Compound  Space group  Functional  Volume [Å³/atom]  experimental value
Gd(OH)3  Cmcm  r²SCAN+rVV10  9.7  Gd(OH)3 (P63/m): volume 9.00 Å³/atom (diffraction)
Ca2Co3O7  C2/m  r2SCAN  9.6  -
Li₇Sc₃Zr₃S₁₃  P3m1  r2SCAN  18.1  -
natisite-type Li₂TiSiO₅  -  r²SCAN+D4  10.0  -
Cs₂YF₆  Fm3̄m  r2SCAN  22.1  -
CdSiF₆  Fm3̄m  r2SCAN  14.9  -
Li₃Ni₂Cr₃O₈  F222  r²SCAN+U  8.8  -
LuAlO3  Imma  r2SCAN  9.9  -